{"formula": "N", "sg": "#194", "xc": "rev-vdW-DF2", "average volume per atom [Å^3/atom]": 21.5}
{"formula": "rhombohedral FeBiO3", "sg": "#161", "case": "-1% strain applied along the [0001] axis", "xc": "MACE-MPA-0 (machine-learned potential)", "average volume per atom [Å^3/atom]": 13.0, "measured": "unstrained FeBiO3 (R3c): volume = 12.47 Å³/atom (295 K, diffraction)"}
{"formula": "Ag7Si", "sg": "Fm-3m", "xc": "GFN1-xTB (tight binding)", "average volume per atom [Å^3/atom]": 18.3}
{"formula": "GaIrTiMg", "sg": "#216", "case": "+1% strain applied along the [111] axis", "xc": "r²SCAN", "average volume per atom [Å^3/atom]": 15.0}